DFT results

β-PtTi
functional: EAM (force field)
mean atomic volume: 16.7 Å³/atom
experiment: volume = 16.26 Å³/atom (diffraction)

Zn6MgO7 in #12
functional: GGA-PBEsol
mean atomic volume: 9.7 Å³/atom

AlGa2In2N5 in #119
functional: GGA-PBEsol
mean atomic volume: 12.7 Å³/atom

thortveitite-type Ca2As2O7 in #12
functional: GGA-PBEsol
mean atomic volume: 14.5 Å³/atom

CuAl2 in #12
functional: PET-MAD-S 1.6 (machine-learned potential)
mean atomic volume: 14.2 Å³/atom
experiment: CuAl2 (I4/mcm): volume = 14.96 Å³/atom (diffraction)

VNbSi2 in #71
functional: PET-MAD-S 1.6 (machine-learned potential)
mean atomic volume: 14.4 Å³/atom

SnGe2Si3N8 in #5
functional: SevenNet-0 (machine-learned potential)
mean atomic volume: 11.3 Å³/atom

ordered W0.5Mo0.5O3 in #4
functional: GGA-PBE
mean atomic volume: 14.2 Å³/atom